## Cu₃AgO₂ [Cmce, #64], ε_biax = +2% in the (001) plane
DFT (LDA) results
hole mass (harmonic mean over directions): 0.284 m_e
energy relative to the unstrained cell: 1.364 meV/atom

## Li₆NBr₃ [Fm3̄m, #225]
DFT (LDA) results
volume: 16.6 Å³ per atom
experiment: volume = 17.59 Å³/atom (diffraction)

## niobium(V) oxide [P2₁/m, #11], uniaxial [100] strain of -1.2%
PBE+D3(BJ) results
remark: doubtful
electron effective mass: 1.04 electron masses
experiment: unstrained Nb2O5 (phase not stated): electron mass = 3 m_e (density-of-states)

## cadmium gallium telluride [I4̄, #82], lattice fixed to that of CdIn₂Te₄
HSE06@PBE results
calculated band gap: 1.36 eV